Simulation summary

Within r²SCAN, iron cobalt palladium nitride (Fe2CoPdN) [P4/mmm] is found to have a magnetization M of 0.0 μ_B/atom. PbBr2 (lead bromide) [P-62m] was studied in HSEsol, where its atomic volume equals 28 A^3/atom. Experimentally, PbBr2 (Pnma) has a volume of 30.32 Å³/atom (diffraction).